DFT results

CoRh2Pt [I-4m2]
functional: hybrid DFT (HSE06)
remark: doubtful
volume: 14 Å³/atom

WGa2 [Cmcm]
functional: DFT-PBEsol
volume: 15 Å³/atom

α-quartz silica [P3221]
functional: DFT (r2SCAN)
volume: 13 Å³/atom
experimental value: volume 12.56 Å³/atom (diffraction)

silver tetracyanoborate [P-43m]
functional: DFT-PBEsol
volume: 18 Å³/atom

silicon carbide [Cmmm]
functional: GFN1-xTB (tight binding)
volume: 15 Å³/atom
experimental value: SiC (R3m): volume 10.36 Å³/atom (diffraction)

K2Cd2OSe2 [C2/m], (010) in-plane biaxial strain of +1.5%
functional: DFT (r2SCAN)
volume: 26 Å³/atom

CdHg3Te4 [Amm2]
functional: SG4
volume: 34 Å³/atom

LaNi2BiC [Cmcm]
functional: DFT (r2SCAN)
volume: 18 Å³/atom